Simulation summary

stannite-type SnZnCu$_{2}$Se$_{4}$
functional: PBEsol, harmonic, on the crystal relaxed again in that
remark: without LO-TO splitting
highest-frequency Γ mode without LO–TO splitting: 223 1/cm
experiment: SnZnCu2Se4 (I-4): highest zone-centre phonon = 236 cm⁻¹ (powder, Raman)

FeOCl (Pmmn)
functional: LAK
lattice parameter a: 3.362 Å
cell length b: 3.753 Å
lattice parameter c: 7.938 Å
experiment: a = 3.79 Å (on the paper's own axes)